Calculated properties

Compound & Space group & Case & Method & Remark & Result & observed \\
\hline
LaV$_{2}$B$_{2}$ (lanthanum vanadium boride) & I4/mmm & - & PET-OMat-S (machine-learned potential) & without LO-TO splitting & ω$_{max}$(Γ) 475 1/cm & - \\
FeZn2Ag & P4/mmm & - & PBEsol+SOC & - & DOS within ~0.2 eV of E$_{F}$ 0.451 states/eV per atom; maximum local spin moment 2.106 Bohr magnetons; largest magnitude of the atomic orbital moment μ$_{L}$ 0.062 Bohr magnetons & - \\
Fe-Co-Ni compound FeCo$_{3}$Ni$_{4}$ & Immm & - & vdW-DF2 & - & DOS within ~0.2 eV of E$_{F}$ 1.076 states/eV per atom; spin polarization near the Fermi level -71.83 %; maximum local spin moment 2.680 Bohr magnetons & - \\
Be-Ti-Ir-Ga compound BeTiIrGa & F$\bar{4}$3m & - & r2SCAN0 & - & computed E$_{g}$ (direct) 2.093 eV & - \\
BaCu$_{2}$GeS$_{4}$ & I$\bar{4}$2m & - & PBEsol & - & cell volume per atom 20.9 Å^3/atom & BaCu2GeS4 (P31): volume = 21.65 Å³/atom (diffraction) \\
CaNiO$_{2}$ (calcium nickel oxide) & P4/mmm & at 4 GPa & PBEsol & - & computed energy band gap 0.00 eV & - \\
ZnGaAsS & R3m & +1.6% biaxial strain in the (0001) plane & PBEsol & - & strain energy 4.451 meV atom⁻¹; mean in-plane stress (negative in compression) 2.408 GPa & - \\
C$_{18}$H$_{8}$N$_{4}$O$_{2}$ & C2/m & +1% [100] uniaxial strain & r2SCAN+D3(BJ)-ATM & doubtful & hole effective mass (harmonic mean over directions) 1.959 m0 & - \\
Mg-Sc-Ti compound Mg$_{2}$Sc$_{2}$Ti & I4/mmm & shear strain of +1.5% between the [001] and [110] directions & TPSS & - & DOS within ~0.2 eV of E$_{F}$ 0.834 states/eV per atom & - \\
GdCoPbSi2 & Aem2 & at 2.5 GPa & r2SCAN & - & computed energy band gap 0.00 eV & - \\
C$_{6}$H$_{11}$F$_{6}$N$_{2}$P & P2$_{1}$/c & at 2 GPa & r2SCAN+D3(BJ) & doubtful: two programs disagree under rVV10 & unit cell dimension b 8.188 angstrom; volume change -10.28 % & C6H11F6N2P (P21/c): a = 8.627, b = 9.035, c = 13.469 Å (single crystal, 173 K, single-crystal X-ray diffraction, on the paper's own axes) \\
Co-Ag-Fe-Ni compound Co$_{6}$Ag$_{2}$FeNi & Amm2 & - & r2SCAN & - & formation enthalpy 0.14 eV atom⁻¹ & - \\